DFT results

| Formula | Symmetry | System | experiment | Theory | Remark | Vacuum work function [eV] |
|---|---|---|---|---|---|---|
| MoPt4 | I4/mmm | (110) facet, 5.8 Å film | - | r²SCAN+SOC | - | 5.25 |
| V3Mo4 | I4/mmm | (100) facet, 4.6 Å film | - | HSE06 | - | 3.90 |
| HfAu5 | Cmmm | (010) surface, 6.0 Å film | - | MS-PBEl | - | 4.89 |
| TiPtSe4 | - | In substituting for Ti in a sheet, 1 in 6 | - | r2SCAN | - | 5.71 |
| SrPtAs | - | (11-20) film, about 11 Å thick (on the ordered crystal's own axes) | - | HSE06 | - | 3.88 |
| TiNi3Zn2 | P4/mmm | (110) facet, 7.7 Å film | - | r2SCAN | - | 4.36 |
| Co3Al4 | R-3m | (0001) facet, 6.4 Å film | - | WC | - | 4.38 |
| Mo5Ag | P2/m | (100) surface, 5.3 Å film | - | HSE06 | - | 4.10 |
| cobalt | P6/mmm | (0001) facet, 8.8 Å film | Co (hcp, P63/mmc): work function = 5.1 eV ((0001) face, 300 K, photoemission) | LDA | - | 5.26 |
| PtNi2Ga | I-4m2 | (100) facet, 3.7 Å film | - | TASK | - | 4.61 |
| Ni2AuCu | I-4m2 | (100) facet, 3.7 Å film | - | LDA | - | 5.04 |
| SrMgGe3 | Cmcm | (110) facet, 8.5 Å film | - | r2SCAN | - | 2.92 |
| IrPd3As8 | R-3 | (0001) surface, 3.5 Å film | - | HISS | doubtful: the cells may differ in a second way, such as a distortion that only some of them made, so their differences needn't come from the stated change | 5.12 |
| Pt2Pd3Zn2 | - | (100) film, about 13 Å thick (on the ordered crystal's own axes), with Au for the outermost Pd | - | PBEsol | - | 5.05 |
| HfTiN2 | R-3m | (11-20) surface, 4.6 Å film | - | optB88-vdW | - | 3.65 |
| NbRh2Al3 | - | (110) film, about 8 Å thick (on the ordered crystal's own axes), with Ag for the outermost Al | - | AM05 | - | 4.46 |
| Rh4Ni | Immm | (001) facet, 6.6 Å film | - | MS0 | doubtful | 4.86 |
| LaPdNiSb2 | P4/nmm | (100) facet, 6.8 Å film | - | BEEF-vdW | - | 4.19 |
| Ba4SnP | P4/mmm | (101) facet, 4.6 Å film | - | HISS+SOC | - | 1.99 |
| Fe4PtNi | - | (110) film, about 8 Å thick (on the ordered crystal's own axes), with Cu for the outermost Fe | - | r2SCAN | - | 4.86 |
| Sc4PdAg3 | P4/mmm | (110) facet, 9.4 Å film | - | HSE03 | - | 3.53 |
| CsCl-type YbIr | - | (110) facet, 13.9 Å film | - | N12 | - | 3.21 |
| Zr2AuAl2 | P4/mbm | (100) facet, 16.4 Å film | - | HSE06 | - | 3.79 |
| VWAsP | Pmn21 | (010) surface, 5.7 Å film | - | HSE06 | - | 4.99 |
| V4AuSiC2 | P-6m2 | (11-20) facet, 5.8 Å film | - | r2SCAN | - | 4.14 |
| Ta4Mo | - | (001) film, about 8 Å thick ({100} on the underlying cubic axes) | - | rVV10 | - | 4.44 |
| LaNi2In | R-3m | (11-20) facet, 11.1 Å film | - | BLYP | - | 2.78 |
| La3BiS2 | P-3m1 | (11-20) surface, 8.6 Å film | - | vdW-DF-C09 | - | 2.70 |
| ZrWO4 | I4_1/amd | (110) facet, 7.0 Å film | - | r²SCAN+rVV10 | - | 3.24 |
| Hf3TaNi2 | Fmm2 | (110) surface, 4.4 Å film | - | r2SCAN | - | 3.86 |
| Rh3Sn4 | R-3m | (10-11) facet, 10.5 Å film | - | HSE06 | - | 4.26 |
| CmAs | Fm-3m | (001) facet, 8.7 Å film | - | PBEsol | - | 3.77 |